Calculated properties

We ran DFT (r2SCAN) on zirconium at the tantalum position in rhombohedral TiTaSi₂ (R3̄m) (14.3% Zr doping) and found that its lattice constant a is 3.612 Å, its lattice constant c is 17.87 Å, its mean distance from the doped site to its 6 nearest neighbours is 2.651 Å and its change in volume per atom is 1.008 %.
When ZrSnSe4 (Imma) is calculated with DFT (PBE), the lattice constant a is 7.613 Å, the lattice constant b is 7.799 Å and the lattice constant c is 11.21 Å.
When monoclinic Ca₄PAsI₂ (C2/m) is calculated with DFT (PBE), the lattice constant a is 15.20 Å, the lattice constant b is 4.355 Å, the lattice constant c is 7.548 Å, the density is 3.504 g/cm³, the mean distance to the nearest neighbour is 3.003 Å and the β of the conventional cell is 99.53 °.
We ran DFT (r2SCAN) on hexagonal Sr₃BPO₃ (P6₃/mmc) and found that its lattice constant a is 5.262 Å and its lattice constant c is 12.74 Å. Measurements on it find a = 5.259, c = 12.706 Å (diffraction).